SnCd$_{3}$Br$_{8}$ in R$\bar{3}$m by r²SCAN+rVV10 -> ionisation energy of the monolayer 6.30 eV, electron affinity of an isolated layer 3.68 eV, out-of-plane distance between a layer's outermost nuclei 3.22 Å, single-layer strain on separation from the parent crystal -0.2 %, center-to-center distance between adjacent layers in the bulk 6.31 Å, minimum interlayer atom–atom distance 3.82 Å
Ag2ZnSiS4 in Pmn21, Al on Si's site by r²SCAN with HSE06 band edges -> N$_{unpaired}$ (q = 0) 1, N$_{unpaired}$ (q = -1) 0.00
β′-MoO$_{3}$ in P2$_{1}$/c by r2SCAN -> V/N 13 Å³/atom; vs expt.: volume = 13.18 Å³/atom (diffraction)
Cd$_{2}$SrAs$_{2}$ in P$\bar{3}$m1, (10$\bar{1}$1) slab, Cd-terminated, with As beneath by r²SCAN+rVV10 -> direction-averaged surface stress (tensile positive) 0.4 N/m
La2Mg4IrPd in Amm2, (010) surface, ending in La2Mg4IrPd over La2Mg4IrPd by r2SCAN -> work function φ 3.2 eV
VCa$_{3}$N$_{3}$ in Cmcm by r2SCAN -> formation enthalpy -1.3 eV atom⁻¹
ScGeSbO$_{6}$ in P4$_{2}$nm, Sb monovacancy (V$_{\mathrm{Sb}}$) by r²SCAN with HSE06 band edges -> (−5/−4) CTL above the VBM 2.78 eV, (−5/−4) CTL below the CBM 1.01 eV
CoCu$_{2}$Ba$_{2}$O$_{2}$S$_{2}$ in I4/mmm, (101) slab, terminated by half a layer of O, with Ba beneath by r2SCAN -> on-site magnetic moment μ of the outermost Co atoms 2.22 μ_B